PtNO2F6 (Cmmm), at 3 GPa by rVV10 => net magnetization 0.10 μ_B/atom
MgFePt2 (P4/mmm), -0.5% biaxial strain in the (001) plane by r2SCAN => net magnetization 0.93 μ_B/atom
tetragonal Fe$_{2}$Nb (I4/mmm, tetragonal) by PBEsol => net magnetization 1.18 μ_B/atom
tetragonal AuAg$_{2}$MnS$_{4}$ (I$\bar{4}$2m, tetragonal), ε$_{biax}$ = +1% in the (001) plane by SCAN+rVV10 => net magnetization 0.26 μ_B/atom
tetragonal Rh$_{4}$Cr (I4/m, tetragonal) by AM05 => net magnetization 0.24 μ_B/atom
WCu2Ni (P4/mmm), on the lattice of WRu2Ni by r2SCAN => net magnetization 0.72 μ_B/atom
ScTiCo2 (Cmmm) by optB88-vdW => net magnetization 0.25 μ_B/atom
tetragonal FeSrGe (P4/nmm, tetragonal) by AM05 (remark: not the ground state) => net magnetization 0.46 μ_B/atom
tetragonal CoRh$_{5}$ (P4/mmm, tetragonal) by r2SCAN (remark: doubtful) => net magnetization 0.00 μ_B/atom
tetragonal CuAuNi$_{2}$ (P4/mmm, tetragonal) by r2SCAN+SOC => net magnetization 0.28 μ_B/atom
TaTiCN (P-6m2) by TPSS => net magnetization 0.06 μ_B/atom
Mn2FeGe (P4/mmm) by PBEsol => net magnetization 1.45 μ_B/atom
monoclinic Ni$_{2}$PdCu (P2/m, monoclinic) by PBEsol => net magnetization 0.33 μ_B/atom
orthorhombic VSc$_{3}$O$_{4}$Br$_{4}$ (Fmm2, orthorhombic) by vdW-DF2 => net magnetization 0.17 μ_B/atom
rhombohedral Fe$_{3}$Cd$_{2}$Si (R$\bar{3}$m, rhombohedral), (0001) biaxial strain, ε$_{∥}$ = +2.4%, ε$_{⊥}$ = 0 by WC => net magnetization 1.06 μ_B/atom
trigonal VSnAsO$_{6}$ (P312, trigonal) by PBEsol+SOC (remark: not the ground state) => net magnetization 0.21 μ_B/atom
monoclinic GaV$_{3}$O$_{8}$ (Cm, monoclinic), uniaxial ε_[010] = -3.6%, ε$_{⊥}$ = 0 by PBEsol => net magnetization 0.17 μ_B/atom
rhombohedral CoCu$_{3}$ (R$\bar{3}$m, rhombohedral) by optB86b-vdW => net magnetization 0.33 μ_B/atom
tetragonal Au$_{2}$AgMnS$_{4}$ (I$\bar{4}$2m, tetragonal) by HSE06 => net magnetization 0.25 μ_B/atom
rhombohedral SnMnBr$_{6}$ (R$\bar{3}$, rhombohedral) by r2SCAN => net magnetization 0.00 μ_B/atom
tetragonal Al$_{2}$MnTe$_{4}$ (I$\bar{4}$2m, tetragonal), +2.25% shear, axes [001] and [110] by LDA => net magnetization 0.00 μ_B/atom
monoclinic Fe$_{2}$As$_{2}$O$_{7}$ (C2/m, monoclinic) by mTASK => net magnetization 0.73 μ_B/atom
cubic FeBaO$_{3}$ (Pm$\bar{3}$m, cubic), ε$_{biax}$ = -2.25% in the (001) plane by PBEsol => net magnetization 0.69 μ_B/atom; vs experimental value: unstrained FeBaO3 (cubic perovskite, Pm-3m): saturation moment per atom 0.7 μB (powder, in a saturating field, magnetisation)
hexagonal NiFeP (P$\bar{6}$2m, hexagonal), +1.8% shear, axes [11$\bar{2}$0] and [0001] by r2SCAN => net magnetization 0.74 μ_B/atom
CoPdAg2In (P3m1) by TASK => net magnetization 0.44 μ_B/atom
cubic CoAuP (F$\bar{4}$3m, cubic) by HSE06 => net magnetization 0.62 μ_B/atom
tetragonal NiCu$_{2}$Sr$_{2}$O$_{2}$Se$_{2}$ (I4/mmm, tetragonal) by PBEsol+SOC => net magnetization 0.06 μ_B/atom
tetragonal Fe$_{2}$C (I4/mcm, tetragonal), at the lattice parameters of Fe$_{2}$B by r2SCAN => net magnetization 1.70 μ_B/atom; vs experimental value: unstrained Fe2C (ε): saturation moment per atom 1.15 μB
α-AuO$_{2}$F$_{6}$, under 1 GPa by rev-vdW-DF2 => net magnetization 0.11 μ_B/atom
tetragonal ZnCo$_{4}$ (I4/m, tetragonal), under 12 GPa by LDA => net magnetization 1.08 μ_B/atom
trigonal Eu$_{2}$O$_{2}$Se (P$\bar{3}$m1, trigonal), uniaxial ε_[11$\bar{2}$0] = -3%, ε$_{⊥}$ = 0 by SCAN+rVV10 => net magnetization 2.40 μ_B/atom
hexagonal WTiS$_{2}$Te$_{2}$ (P$\bar{6}$m2, hexagonal), uniaxially strained by +1% along [11$\bar{2}$0] by r2SCAN (remark: doubtful: the cells may be in different spin or electronic states, so their differences needn't come from the stated change) => net magnetization 0.02 μ_B/atom